Formula & Symmetry & Case & Method & Remark & Result & experimental value \\
\hline
Lu2Sn2O7 (lutetium tin oxide) & C2/m, No. 12 & - & HISS & - & transverse speed of sound in a polycrystal 2.512 km/s; elastic Debye temperature 338.6 K & - \\
CsMgAgSe2 & Cmme & - & r²SCAN & - & computed smallest direct gap 2.618 eV & - \\
Al3W2V intermetallic & P4/mmm, No. 123 & - & r²SCAN & doubtful & density of states within about 0.2 eV of the Fermi level 0.880 states/eV per atom & - \\
MgHg3Se2Te2 & Cmm2, No. 35 & - & PBEsol & - & volume 31.1 Å³ per atom & - \\
Ga & R-3m, No. 166 & P = 1 GPa & r²SCAN & - & density of states within about 0.4 eV of the Fermi level 0.216 states/eV per atom & - \\
TiTa3Si2 & Fmm2 & - & PBEsol & - & lowest optical phonon at the zone centre (negative if imaginary) 113.5 cm⁻¹ & - \\
TiPdGe (titanium palladium germanide) & P-62m, No. 189 & - & r2SCAN-L & - & volume 15.7 Å³ per atom & volume = 15.52 Å³/atom (293 K, diffraction) \\
H2HgNCl & Pmma, No. 51 & uniaxial strain ∥ [010]: -0.5% & LDA & - & lowest optical phonon at the zone centre (negative if imaginary) 45.79 cm⁻¹ & - \\